DFT results

sigma-AlTa₂, (100) surface by DFT-r2SCAN → E_vac − E_F 4.49 eV
CdGe₂O₅ (space group P1̄) by Boltzmann equation in r2SCAN → fraction of the phonon thermal conductivity carried by interband tunneling at 300 K (r2SCAN BTE) 12.12 %, ratio of largest to smallest principal lattice thermal conductivity at 300 K from the phonon Boltzmann equation at the r²SCAN level 1.51, r2SCAN phonon thermal conductivity κ_ph in the direction of poorest heat conduction at 300 K 3.24 W/mK, mean phonon Γ/ω at 300 K (r2SCAN BTE) 2.33 %, average κ_L at 300 K (BTE, r2SCAN) 3.98 W/mK
Mg₂CaAs₂ (space group P3̄m1) by DFT-r2SCAN → modulus of rigidity 41 GPa, tensile modulus 98 GPa
Cu₃TaSe₄ (copper tantalum selenide) (space group I4̄2m) by DD-r2SCANH with spin-orbit coupling → computed energy band gap 0.98 eV; vs expt.: Cu3TaSe4 (P-43m): band gap 2.43 eV (powder, optical absorption)
Ti₂MnS₆ (space group P3̄1m) by DFT-r2SCAN → D_calc 3.15 g/cm^3, formation energy with respect to competing phases 20 meV per atom, cohesion energy 4.61 eV/atom
Ta₂ZrC₂ (space group Immm), (010) surface by DFT-r2SCAN → E_vac − E_F 3.81 eV
HgZnPb2Sb4 (space group I-4) by HSE06, intrinsic part, bands filled at 300 K → spin-Hall conductivity (SHC) at the HSE06 level 108 ħ/e S/cm, HSE06 spin Hall conductivity with spin polarization parallel to the spin current 33 ħ/e S/cm
W₇Ti (space group P4/mmm) by DFT-r2SCAN → photon-energy span of the hyperbolic band 0.00 eV, chroma C* 4, L* colour parameter 79, a* (+ red, − green) 2, CIELAB b* 4, plasma energy (minimum over polarisation directions) 6.02 eV